First-principles data

According to PET-OMat-S+D3(BJ) (machine-learned potential), C23H12F3NO6S4 [P-1] (at 2 GPa) has an average volume per atom of 10.0 A^3/atom. In experiments on C23H12F3NO6S4 (P-1) at ambient pressure, the volume is 12.19 Å³/atom (300 K, diffraction). At the MACE-MPA-0 (machine-learned potential) level, InSb2Se4 [Cm] (R3m order) (remark: doubtful: it includes the strain energy of another functional's geometry) shows an E − E(C2/m order, 40% unlike pairs) of 18.89 meV/atom.